Calculated properties

## Fe5Pt6Co (Cmmm)
DFT-r2SCAN results
volume per atom: 13.9 Å³ per atom

## KTlO (C2/m), +1.6% uniaxial strain along [100]
DFT-HSE06 results
volume per atom: 24.2 Å³ per atom
experiment: unstrained KTlO (C2/m): volume = 23.41 Å³/atom (diffraction)

## Sc5GaN6 (P4/mmm), on the lattice of Sc5InN6
PBEsol0 results
theoretical electronic band gap: 1.82 eV

## C5H12Cl2N4OZn (P-1), at 6 GPa
rVV10 results
volume per atom: 8.4 Å³ per atom
experiment: C5H12Cl2N4OZn (P-1) at ambient pressure: volume = 11.14 Å³/atom (100 K, diffraction)

## C14H24N2NiO15P4 (C2/c), at 1 GPa
r2SCAN+rVV10 results
maximum first-shell N–neighbour separation r_max: 1.347 Å
volume strain εV: -3.974 %

## C10H8N2 (P21/c), +1% uniaxial strain along [001]
r2SCAN+D3(BJ) results
theoretical electronic band gap: 3.34 eV

## Mn3Fe7Ni2Pd2 (P4mm)
DFT-PBEsol results
remark: doubtful: the cells may be in different spin or electronic states, so their differences needn't come from the stated change
largest on-site spin moment: 2.719 μB

## titanite-type CaGe2O5 (C2/c)
AK13 results
effective mass of electrons: 0.44 m0